Simulation summary

## rhombohedral Ca3Ag2 [R-3]
r²SCAN results
mean atomic volume: 29.4 Å³ per atom

## rhombohedral ZrCo3B2 [R-3m]
r²SCAN results
mean atomic volume: 10.0 Å³ per atom
measured: ZrCo3B2 (P6/mmm): volume = 10.39 Å³/atom (diffraction)

## orthorhombic yttrium fluoroselenide [Cmcm]
r2SCANh results
mean atomic volume: 21.9 Å³ per atom
measured: YSeF (Pnma): volume = 21.28 Å³/atom (diffraction)

## CeCoPa2O8 [I4/mmm]
r2SCAN+U results
mean atomic volume: 12.6 Å³ per atom

## MgMn4O8 [P-1]
r2SCAN+U results
mean atomic volume: 11.1 Å³ per atom

## orthorhombic aluminum phosphate [Cmcm]
GGA-PBE results
mean atomic volume: 10.1 Å³ per atom
measured: AlPO4 (P3121): volume = 12.86 Å³/atom (diffraction)

## hexagonal Mg2TiB6 [P6/mmm]
GGA-PBE results
mean atomic volume: 9.2 Å³ per atom

## orthorhombic RbNa2As [Pmmn]
HSEsol results
mean atomic volume: 30.9 Å³ per atom

## trigonal lithium hexafluorogermanate [P-31m]
r²SCAN results
mean atomic volume: 9.6 Å³ per atom
measured: Li2GeF6 (P321): volume = 10.48 Å³/atom (diffraction)

## rhombohedral CeTi2Te6 [R-3]
r²SCAN results
mean atomic volume: 32.3 Å³ per atom

## zinc-blende cadmium telluride [F-43m]
HSEsol results
mean atomic volume: 34.0 Å³ per atom
measured: volume = 34.01 Å³/atom (diffraction)

## tetragonal MnNiBi [P4/nmm]
r²SCAN results
mean atomic volume: 18.4 Å³ per atom

## monoclinic Sr2Mn2N3 [C2/c]
GGA-PBE results
mean atomic volume: 17.7 Å³ per atom

## orthorhombic LuFeO3 [Pnma]
r2SCAN+U results
mean atomic volume: 11.0 Å³ per atom
measured: volume = 10.94 Å³/atom (diffraction)

## cubic Ni4Zn5Sb4 [P-43m]
r²SCAN results
mean atomic volume: 16.6 Å³ per atom

## orthorhombic Na2NiO2 [Cmc2_1]
r²SCAN results
mean atomic volume: 11.6 Å³ per atom
measured: volume = 11.84 Å³/atom (diffraction)